DFT results

* Pb₅S₄Se(110) (I4/mmm, no. 139), slab thickness = 11.8 Å: PET-MAD-S 1.6 (machine-learned potential) specific surface energy 0.2 J/m²
* Ge₃Si₂ (Cm, no. 8), Sb atom occupying a Ge lattice site (site 6 of 6), site fraction 1/18: GGA-PBE (remark: doubtful: it includes the strain energy of another functional's geometry) substitution energy E_sub 1.0 eV
* alpha-vanadium pentoxide(010) (Pmmn, no. 59), slab thickness = 11.6 Å: PW91 computed lowest direct band-gap energy E_dir 1.673 eV; vs expt.: bulk V2O5 (Pmmn): smallest direct gap = 2.3 eV (powder, diffuse reflectance)
* marcasite-type ruthenium diphosphide(100), slab thickness = 10.2 Å: GGA-PBEsol avg. NN distance rNN 2.247 Å, slab thickness d between the centres of the outermost atoms 9.232 Å, minimum interatomic distance 2.206 Å
* Ta₂HfC₃ (I4/mmm, no. 139), O atom occupying a C lattice site (next to 4 Hf and 2 Ta), site fraction 1/15: r2SCAN+D3(BJ) density of electronic states g(E) within roughly 0.4 eV on either side of the Fermi level 0.253 states/eV per atom
* Zn₂Cd₃S₃Se₂(112̄0) (R3m, no. 160), slab thickness = 6.1 Å: GGA-PBE electron affinity χ 3.9 eV
* In₂SeS (R3m, no. 160), As atom occupying a S lattice site (site 1 of 2), site fraction 1/8: r2SCAN+rVV10 (remark: doubtful: it includes the strain energy of another functional's geometry) substitution energy E_sub 1.9 eV
* Ti2ZrCN2 (I4mm), (110) surface, 6.6 Å film: r²SCAN density of electronic states g(E) within roughly 0.2 eV on either side of the Fermi level 0.285 states/eV per atom